First-principles data

According to r2SCAN+SOC, Zr₆C in P3̄1m, #162 has a ΔEf of -0.27 eV per atom.
According to PBEsol, VNi₂Si₂ in P4/mbm, #127 has a lowest zone-center optical phonon frequency (negative if imaginary) of 97.51 cm⁻¹, a phonon-limited basal-plane resistivity at 300 K of 56.16 micro-ohm cm, a phonon-limited resistivity along the c axis at 300 K of 27.22 micro-ohm cm, an electron-phonon interaction constant lambda of 0.490 and a mean free path le of conduction electrons at 300 K of 4.083 nm.
At the vdW-DF-cx level, Sr₂TeI₂ in P3̄m1, #164 (+2% biaxial strain in (0001), no Poisson relaxation) shows a lowest zone-center optical phonon frequency (negative if imaginary) of 44.11 cm⁻¹.
At the HSE06+BSE level, NaHS in P21/m (on the lattice of NaHSe) shows a binding energy E_bind of the lowest momentum-direct exciton of 0.686 eV, a first bright exciton energy EX of 3.275 eV and a refractive index at 589 nm including excitonic effects of 2.062.
According to RPA@r2SCAN, TiNiCu in I4mm, #107 has a ΔEf of -0.30 eV per atom.
According to r2SCAN+SOC, HfNbMo₂C₄ in Pmm2, #25 has a density of states within about 0.2 eV of the Fermi energy of 0.434 states/eV per atom.
According to PET-OMat-S+D3(BJ) (machine-learned potential), TeBiBr in P3m1 has a lowest zone-center optical phonon frequency (negative if imaginary) of 76.80 cm⁻¹, an orientation-averaged phonon thermal conductivity at 300 K of 2.124 W/(m K), a κL (⊥ c, 300 K) of 2.810 W/(m K), a c-axis phonon thermal conductivity κph at T = 300 K of 0.750 W/(m K) and an average lattice thermal conductivity of the isotopically pure crystal at 300 K of 2.139 W/(m K). As measured, it has a thermal conductivity of 1.3 W/(m K) (295 K, less the electrons' part, experimental lattice part).
According to rVV10, Sn5PbAs6 in Cm (on the lattice of Sn5GeAs6) has a calculated Eg of 0.00 eV.
At the PBEsol+U level, Hf₂ZrGeO₈ in C222, #21 shows a calculated lowest direct bandgap of 3.800 eV.
At the r2SCAN level, LaCu2Au in P4/mmm shows a lowest zone-center optical phonon frequency (negative if imaginary) of -93.06 cm⁻¹.
At the HSE06 level, Al₂Se₅ in I4/m, #87 shows a harmonic mean of the directional hole effective masses of 0.678 mₑ and a highest phonon frequency at q = 0 for the cell used in the calculation of 419.7 cm⁻¹.
According to r2SCAN, MgCd₂Zn₂S₅ in Imm2, #44 ((001) plane strained biaxially by +0.5%) has a cell volume per atom of 22.5 Å³ per atom.
At the r2SCAN level, Nb₃IrPt₂ in P4/mmm, #123 shows a ΔEf of -0.68 eV per atom.
At the r2SCAN level, BaTeI in Immm, #71 shows a lowest zone-center optical phonon frequency (negative if imaginary) of 32.44 cm⁻¹, an orientation-averaged phonon thermal conductivity at 300 K of 1.004 W/(m K) and an average lattice thermal conductivity of the isotopically pure crystal at 300 K of 1.006 W/(m K).
According to r2SCAN, Sr₂SiO₄ in Fddd, #70 has a ΔEf of -3.25 eV per atom. When Sr2SiO4 (phase not stated) is measured, the formation enthalpy is -2304.5 kJ/mol (298 K).
According to rev-vdW-DF2, B1 CdO (-2.25% biaxial strain in (110), no Poisson relaxation) has a density of states within about 0.2 eV of the Fermi energy of 0.204 states/eV per atom, a mean Fermi velocity ⟨vF⟩ of 2.269 10⁵ m/s, a strain energy of 13.31 meV per atom and a half-trace of the in-plane stress tensor (compression negative) of -7.484 GPa.